| Compound | Space group | Case | experiment | Functional | WF [eV] |
|---|---|---|---|---|---|
| CuAl2-type chromium diantimonide(101) | - | 6.5 Å thick film | - | DFT (r2SCAN) | 4.6 |
| WTiSi4(010) | Amm2 | 8.4 Å thick film | - | RPBE | 4.5 |
| Bi2Sb4Se3Te6 | - | substitutional Sn impurity at the Sb site (Sn_Sb) (site 1 of 2) in a sheet, 25% Sn substitution | - | DFT-PBE | 4.9 |
| fcc elemental tin(111) | - | 13.7 Å thick film | Sn (phase not stated): work function 4.42 eV (polycrystal, not well substantiated, contact potential difference) | DFT-PBEsol | 3.9 |
| LaCo2Ge | R-3m | (11-20) surface, 6.1 Å film | - | DFT (r2SCAN) | 3.4 |
| Zr (zirconium) | Fm-3m | (001) facet, 11.2 Å thick film | Zr (P63/mmc): work function 3.95 eV (photoelectric yield) | DFT-PBEsol | 3.9 |
| TaNiSi | F-43m | (110) surface, 6.0 Å film | - | DFT-PBEsol | 4.8 |
| CaRuO3 (calcium ruthenium trioxide) | Pnma | (100) facet, 8.3 Å thick film | - | DFT (r2SCAN) | 4.4 |
| NbP (niobium monophosphide) | I41md | (110) facet, 5.9 Å thick film | - | DFT-PBE | 3.8 |
| PtRu3(100) | Imm2 | 6.8 Å thick film | - | DFT (r2SCAN) | 4.8 |
| IrRuSi4(11-20) | R-3m | 7.6 Å thick film | - | DFT-PBEsol | 4.9 |
| B2 CuY(110) | - | 4.8 Å thick film | - | DFT (r2SCAN) | 3.2 |
| SnAuY(10-10) | P63mc | 4.1 Å thick film | - | DFT (r2SCAN) | 4.4 |
| Al3Cu2(101) | I4/mmm | 8.2 Å thick film | - | DFT (r2SCAN) | 4.4 |
| 1T-NiTe2 | P-3m1 | (10-10) surface, 16.6 Å film | NiTe2 (P-3m1): work function 4.5 eV (single crystal, (0001) face, 300 K, low-energy cutoff in two-photon photoemission) | DFT (LDA) | 5.0 |
| Co2GeSi(100) | P21 | 4.5 Å thick film | - | DFT (LDA) | 4.8 |